{"compound": "CaAl2Si2O7(OH)2·H2O", "space_group": "Pnma", "method": "r2SCAN meta-GGA", "calculated minimum direct band gap [eV]": 6.00}
{"compound": "ordered Na₀.₂₅Li₀.₇₅NH₂", "space_group": "I4̄, tetragonal", "method": "HSE06 hybrid DFT", "calculated minimum direct band gap [eV]": 4.32, "calculated band gap in the presence of spin-orbit coupling [eV]": 4.17}
{"compound": "fangite (Tl₃AsS₄)", "experiment": "band gap = 1.8 eV", "method": "HSE06 hybrid DFT", "calculated minimum direct band gap [eV]": 2.22, "calculated band gap in the presence of spin-orbit coupling [eV]": 2.08, "calculated minimum direct band gap with spin-orbit coupling [eV]": 2.12}
{"compound": "Th(CO3)2", "space_group": "C2/c", "method": "r2SCAN meta-GGA", "calculated minimum direct band gap [eV]": 5.05, "calculated band gap in the presence of spin-orbit coupling [eV]": 5.00}
{"compound": "Ca1 Co1 H6 K1", "space_group": "F4̄3m, cubic", "method": "HSE06 hybrid DFT", "calculated minimum direct band gap [eV]": 4.38, "calculated band gap in the presence of spin-orbit coupling [eV]": 4.32}
{"compound": "C₁₅H₁₅N₃O₅S", "space_group": "P1̄, triclinic", "method": "HSE06 hybrid DFT", "calculated minimum direct band gap [eV]": 4.76, "calculated band gap in the presence of spin-orbit coupling [eV]": 4.72}
{"compound": "As4 Ge1 Sr4", "space_group": "P4₂/nmc, tetragonal", "method": "HSE06 hybrid DFT", "calculated minimum direct band gap [eV]": 0.66, "calculated band gap in the presence of spin-orbit coupling [eV]": 0.59}
{"compound": "In1 Rb3 S6 Sc2", "space_group": "C2/m, monoclinic", "method": "HSE06 hybrid DFT", "calculated minimum direct band gap [eV]": 3.10, "calculated band gap in the presence of spin-orbit coupling [eV]": 2.78}
{"compound": "Br6 Ge1 Li2 Mg1", "space_group": "R3, rhombohedral", "method": "HSE06 hybrid DFT", "calculated minimum direct band gap [eV]": 4.26, "calculated band gap in the presence of spin-orbit coupling [eV]": 4.06}
{"compound": "Ac3 O8 Rb3 Zr1", "space_group": "R3̄m, rhombohedral", "method": "HSE06 hybrid DFT", "calculated minimum direct band gap [eV]": 4.02, "calculated band gap in the presence of spin-orbit coupling [eV]": 3.73, "calculated minimum direct band gap with spin-orbit coupling [eV]": 3.73}
{"compound": "Ga1 I1 Se1", "space_group": "Pca2₁, orthorhombic", "method": "HSE06 hybrid DFT", "calculated minimum direct band gap [eV]": 2.93, "calculated band gap in the presence of spin-orbit coupling [eV]": 2.64, "calculated minimum direct band gap with spin-orbit coupling [eV]": 2.64}
{"compound": "Cl6 K1 U1 V1", "space_group": "P3̄1c, trigonal", "method": "HSE06 hybrid DFT", "calculated minimum direct band gap [eV]": 3.26}
{"compound": "Cr1 O6 Pd1 Ti1", "space_group": "P4₂nm, tetragonal", "method": "r2SCAN meta-GGA", "calculated minimum direct band gap [eV]": 0.30}
{"compound": "MnB2I8", "space_group": "C2/m", "method": "r2SCAN+U+rVV10", "calculated minimum direct band gap [eV]": 2.49, "calculated band gap in the presence of spin-orbit coupling [eV]": 2.43}
{"compound": "C₁₂H₁₆Br₂N₄NiO₄", "space_group": "P2₁/c, monoclinic", "method": "HSE06 hybrid DFT", "calculated minimum direct band gap [eV]": 3.97}
{"compound": "C9H8Cl2O", "space_group": "P21/c", "method": "HSE06 hybrid DFT", "calculated minimum direct band gap [eV]": 3.89, "calculated band gap in the presence of spin-orbit coupling [eV]": 3.75}
{"compound": "F6 K2 Li1 Pd1", "space_group": "I4/mmm, tetragonal", "method": "r2SCAN meta-GGA", "calculated minimum direct band gap [eV]": 0.96}
{"compound": "Tl4InI5", "space_group": "I4/m", "method": "HSE06 hybrid DFT", "calculated minimum direct band gap [eV]": 2.21, "calculated band gap in the presence of spin-orbit coupling [eV]": 1.93, "calculated minimum direct band gap with spin-orbit coupling [eV]": 1.93}
{"compound": "Li1 N1 Pa1 Se1", "space_group": "R3̄m, rhombohedral", "method": "HSE06 hybrid DFT", "remark": "HSE06's gap comes out well under the semilocal one, so its electrons may have settled in another state", "calculated minimum direct band gap [eV]": 0.24}
{"compound": "AgSeO4", "space_group": "Pnma", "method": "HSE06 hybrid DFT", "calculated minimum direct band gap [eV]": 2.14}
{"compound": "Cs2 Gd1 La1 S4", "space_group": "P3̄m1, trigonal", "method": "r2SCAN+rVV10", "calculated minimum direct band gap [eV]": 2.63}
{"compound": "Cd1 F6 K1 Tl1", "space_group": "P312, trigonal", "method": "HSE06 hybrid DFT", "calculated minimum direct band gap [eV]": 5.31, "calculated band gap in the presence of spin-orbit coupling [eV]": 5.11, "calculated minimum direct band gap with spin-orbit coupling [eV]": 5.29}
{"compound": "Am1 I2 O8", "space_group": "P2₁/c, monoclinic", "method": "r2SCAN+rVV10", "calculated minimum direct band gap [eV]": 1.90, "calculated band gap in the presence of spin-orbit coupling [eV]": 1.72}
{"compound": "Np1 O8 P2 Rb2", "space_group": "P3̄, trigonal", "method": "HSE06 hybrid DFT", "calculated minimum direct band gap [eV]": 4.03}
{"compound": "Al2 As6 Ba5", "space_group": "Pbam, orthorhombic", "method": "HSE06 hybrid DFT", "calculated minimum direct band gap [eV]": 0.66, "calculated band gap in the presence of spin-orbit coupling [eV]": 0.64}
{"compound": "C1 K1 O7 P1 Sn1", "space_group": "P2₁, monoclinic", "method": "r2SCAN meta-GGA", "calculated minimum direct band gap [eV]": 4.08, "calculated band gap in the presence of spin-orbit coupling [eV]": 4.08}
{"compound": "HgC₃NH₄Cl₂", "space_group": "P1̄, triclinic", "method": "HSE06 hybrid DFT", "calculated minimum direct band gap [eV]": 4.06, "calculated band gap in the presence of spin-orbit coupling [eV]": 3.93, "calculated minimum direct band gap with spin-orbit coupling [eV]": 4.03}
{"compound": "C9H10N4O3", "space_group": "P-1", "method": "r2SCAN+rVV10", "calculated minimum direct band gap [eV]": 3.06}
{"compound": "K3BAs2", "space_group": "C2/c", "method": "r2SCAN+rVV10", "calculated minimum direct band gap [eV]": 2.01}
{"compound": "CaCuP", "space_group": "P63/mmc", "experiment": "CaCuP (hexagonal, planar Cu-P sheets, P63/mmc): band gap = 0.9 eV (film, optical transmission and reflection)", "method": "HSE06 hybrid DFT", "calculated minimum direct band gap [eV]": 1.35, "calculated band gap in the presence of spin-orbit coupling [eV]": 0.40, "calculated minimum direct band gap with spin-orbit coupling [eV]": 1.34}
{"compound": "Ca2 Cd1 N2", "space_group": "I4/mmm, tetragonal", "method": "HSE06 hybrid DFT", "calculated minimum direct band gap [eV]": 1.72, "calculated band gap in the presence of spin-orbit coupling [eV]": 0.85}
{"compound": "Br1 F6 Ge1 Tl1", "space_group": "P1, triclinic", "method": "HSE06 hybrid DFT", "calculated minimum direct band gap [eV]": 2.22, "calculated band gap in the presence of spin-orbit coupling [eV]": 2.12, "calculated minimum direct band gap with spin-orbit coupling [eV]": 2.21}